Within rev-vdW-DF2, a free-standing 2D crystal of VGe$_{2}$As (space group R3m, #160) (1-layer slab) is found to have a cleavage energy E$_{cl}$ of 0.7 J m⁻². A (10-10) slab of HfZr$_{2}$CN$_{2}$ (space group P-3m1, #164) (5.6 Å thick film) was studied in PET-MAD-S 1.6 (machine-learned potential), where its surface formation energy equals 2.9 J m⁻². A (1 1 0) slab of Pb$_{2}$OFCl (space group Cmme, #67) (10.6 Å thick film) was studied in SevenNet-l3i5 (machine-learned potential), where its surface formation energy equals 0.3 J m⁻². Within LDA, a (10-10) slab of ordered W$_{0.5}$Mo$_{0.5}$N (space group P-3m1, #164) (7.3 Å thick film) is found to have a WF of 4.7 eV. As measured, CdTe (F-43m) has an electron affinity of 4.4 eV (approximate value). Within PBE0@PBE, a (11-20) slab of wurtzite CdTe (space group P6$_{3}$mc, #186) (11.7 Å thick film) is found to have a CBM depth below vacuum of 3.4 eV. A (1 1 0) slab of LaPtGe (space group I4$_{1}$md, #109) (4.6 Å thick film) was studied in GGA-PBEsol (remark: doubtful: it includes the strain energy of another functional's geometry), where its surface formation energy equals 1.1 J m⁻². A sheet of InGaNSb (space group Cm) (2 layers) was studied in rVV10, where its calculated energy gap equals 0.0 eV. ordered PbHf$_{0.5}$Ti$_{0.5}$O$_{3}$ (space group P4mm, #99) was studied in GGA-PBEsol, where its atomic volume equals 13 Å3/atom. Within GGA-PBEsol, a (1 0 0) slab of Sr$_{2}$MgWO$_{6}$ (space group I4/m, #87) (5.6 Å thick film) is found to have a VBM depth below vacuum of 4.9 eV. Experimentally, Sb (R-3m) has a volume of 30.20 Å³/atom (diffraction). Within GGA-PBE, rhombohedral Sb (space group R-3m) is found to have an atomic volume of 32 Å3/atom. S$_{Co}$[0] in Co$_{3}$Sn$_{2}$S$_{2}$ (space group R-3m, #166) (periodic cell with 28 atoms) was studied in r2SCAN+rVV10, where its DOS within ~0.4 eV of E$_{F}$ equals 0.325 states/eV per atom, its spin polarization near the Fermi level equals 50.44 %, its total spin magnetic moment of the cell equals 5.029 μ_B and its largest local spin magnetic moment μ$_{spin}$ equals 0.746 μ_B. ScHf4AlN2 (space group P-6m2) was studied in PBE+rVV10L, where its DOS within ~0.4 eV of E$_{F}$ equals 0.642 states/eV per atom. A (1 1 0) slab of Ga$_{2}$Al$_{2}$PN$_{3}$ (space group Fmm2, #42) (11.9 Å thick film) was studied in HSE06@PBE, where its VBM depth below vacuum equals 5.1 eV. Within LDA, Pb4Te3Se (space group Pm-3m) is found to have an atomic volume of 31 Å3/atom. Within GGA-PBEsol, Pd$_{3}$Sb$_{4}$ (space group C2/m, #12) is found to have a formation energy per atom of -0.4 eV atom⁻¹. Within GGA-PBE, a free-standing 2D crystal of Hf$_{2}$ZrSe$_{2}$S$_{3}$Te is found to have a mixing enthalpy ΔH$_{mix}$ with respect to Hf$_{2}$ZrS$_{5}$Te and Hf$_{2}$ZrSe$_{5}$Te in the same 2D structure of -1.728 meV per atom. Within GGA-PBE, the (11-20) surface of B2NP (space group R3m) (5.8 Å film) is found to have a CBM depth below vacuum of 4.2 eV. Ba$_{6}$N$_{2}$AsP (space group Fm-3m, #225) was studied in PET-OMAD-S+D3(BJ) (machine-learned potential), where its bulk modulus B$_{0}$ equals 49 GPa. ScInAlGaN4 (space group Imma) was studied in PET-MAD-S 1.6 (machine-learned potential), where its mixing enthalpy with respect to Imma ScInAl$_{2}$N$_{4}$ and Imma ScInGa$_{2}$N$_{4}$ equals 4.937 meV per atom. Si substituting for In (next to 1 In and 3 Se) in In2TeSe (space group P63mc) (1 in 16) was studied in r2SCAN+D3(BJ), where its cell parameter a equals 4.174 angstrom, its lattice constant c equals 17.29 angstrom, its mean dopant–neighbour distance over the 4 closest atoms equals 2.429 angstrom and its volume change per atom equals -1.327 %. ordered Al$_{0.5}$Ga$_{0.5}$As (space group Cm, #8) was studied in LDA, where its cell parameter a equals 14.78 angstrom, its cell parameter along the b axis equals 3.975 angstrom, its lattice constant c equals 6.876 angstrom, its theoretical density equals 4.580 g/cm^3, its average nearest-neighbor distance ⟨d$_{NN}$⟩ equals 2.436 angstrom and its β (conventional cell) equals 117.7 deg. A (1 1 0) slab of TiTaO$_{4}$ (space group I4$_{1}$md, #109) (7.1 Å thick film) was studied in GGA-PBE, where its magnetization M equals 0.0 μB/atom. Within GGA-PBEsol, the (111) surface of CeAl3 (space group Pm-3m) (19.9 Å film) (remark: doubtful) is found to have a DOS within ~0.2 eV of E$_{F}$ of 1.595 states/eV per atom. N substituting for C (site 4 of 5) in GeC (space group P3m1) (1 in 20) was studied in rVV10 (remark: doubtful: it includes the strain energy of another functional's geometry), where its ΔE$_{sub}$ equals 0.3 eV.